When Pb3SnSb2Te4 (R-3m, rhombohedral) is calculated with r2SCAN+rVV10, the formation energy is -0.30 eV/atom.
When NaMnF5 (P21, monoclinic) is calculated with r2SCAN+U (remark: the magnetic order is undecided), the magnetic moment is 0.43 μB/atom.
We ran r2SCAN meta-GGA on Lu2Ni9AlH (Amm2, orthorhombic) and found that its magnetic moment is 0.13 μB/atom.
We ran DFT (PBE) on Na2CrS2 (Cmc21) and found that its formation energy is -0.82 eV/atom.
When MnUO4 (Imma, orthorhombic) is calculated with r2SCAN+U+rVV10, the largest atomic moment is 4.09 μB, the magnetisation is 0.76 T and the lead of parallel spins over the best other order is 5 meV per magnetic atom.
We ran DFT (PBE) on Ni7Cu (P-6m2, hexagonal) and found that its magnetic moment is 0.50 μB/atom.
We ran r2SCAN meta-GGA on Li5CaYbBi3 (I4mm, tetragonal) and found that its volume is 23.2 Å³/atom.
We ran DFT (PBE) on Rb2AgVSe4 (Fddd, orthorhombic) and found that its calculated least direct gap is 1.19 eV.
We ran an optimally tuned hybrid (PBE-based, with a spin-orbit correction) on CsTaF6 (R-3, rhombohedral) and found that its calculated excess of the least direct gap over the band gap, by the optimally tuned hybrid is 0.10 eV.
When PaCl4 (I41/amd, tetragonal) is calculated with r2SCAN meta-GGA, the density is 4.58 g/cm³, the energy above competing phases is -111 meV/atom and the cohesive energy is 4.56 eV/atom. As measured, it has a density of 4.72 g/cm³ (tetragonal).
When K2Be(SO4)2 (P3, trigonal) is calculated with HSE06 hybrid DFT, the calculated band gap is 5.85 eV.
We ran r2SCAN meta-GGA on YPt3Ga2 (P6/mmm, hexagonal) and found that its calculated band gap is 0.00 eV.
We ran r2SCAN+rVV10 on Pb2(SeO4)F2 (C2/c, monoclinic) and found that its formation energy is -1.60 eV/atom.
We ran r2SCAN+rVV10 on monoclinic K2SnBr6 and found that its magnetic moment is 0.00 μB/atom.
We ran DFT (PBE) on NaBiS2 (C2/c, monoclinic) and found that its calculated least direct gap is 1.05 eV. Experiment gives NaBiS2 (alloy, Fm-3m) a band gap of 1.4 eV (nanostructure, optical absorption).
We ran r2SCAN+U+rVV10 on W2HI5 (Amm2, orthorhombic) and found that its volume is 35.0 Å³/atom.